Task: estimate the PBEsol result for Rb3KSeTe (R3m).
Answer: transverse speed of sound in a polycrystal 1.391 km/s and elastic Debye temperature 130.6 K

Task: estimate the r²SCAN result for orthorhombic Hf<sub>5</sub>SnSe<sub>12</sub> (F222).
Answer: formation energy -1.28 eV/atom

Task: estimate the LDA result for tetragonal LaRuGeN (P4/nmm).
Answer: formation energy -0.92 eV/atom

Task: estimate the r2SCAN50 result for SnGe3S8 (P-4).
Answer: theoretical smallest direct gap 5.961 eV

Task: estimate the GAM result for tetragonal GeS<sub>2</sub> (I-42d).
Answer: volume 25.3 Å³/atom
In experiments on it, the volume is 22.88 Å³/atom (diffraction).

Q: What does PET-MAD-S 1.6 (machine-learned potential) give for SnGe3Si6 (Imm2) (+3% biaxial strain in the (100) plane)?
A: The energy relative to the unstrained cell is 19.32 meV/atom and the mean in-plane stress, positive in tension is 4.465 GPa.

Q: What does PET-OMat-S (machine-learned potential) give for monoclinic ZnBiS<sub>2</sub>I (C2/m)?
A: The bulk modulus is 23 GPa.

Q: What does PET-MAD-S 1.6 (machine-learned potential) give for defect chalcopyrite CdGa2S4 (I-4)?
A: The volume is 22.8 Å³/atom.
Measurements on it find a volume of 22.37 Å³/atom (diffraction).

Task: estimate the AM05 result for blue gold (AuIn<sub>2</sub>) (ε_[111] = +1.6%, uniaxial) (remark: without LO-TO splitting).
Answer: highest zone-center phonon 132 cm-1

Task: estimate the PET-OMat-S+D3(BJ) (machine-learned potential) result for chalcopyrite ZnGeN<sub>2</sub>.
Answer: bulk modulus 168 GPa

Task: estimate the PET-OMat-S (machine-learned potential) result for trigonal Al<sub>4</sub>AsN<sub>3</sub> (P3m1).
Answer: formation energy -0.94 eV/atom

Task: estimate the PET-MAD-S 1.6 (machine-learned potential) result for cubic Sc<sub>2</sub>PtPd (Fm-3m).
Answer: volume 17.7 Å³/atom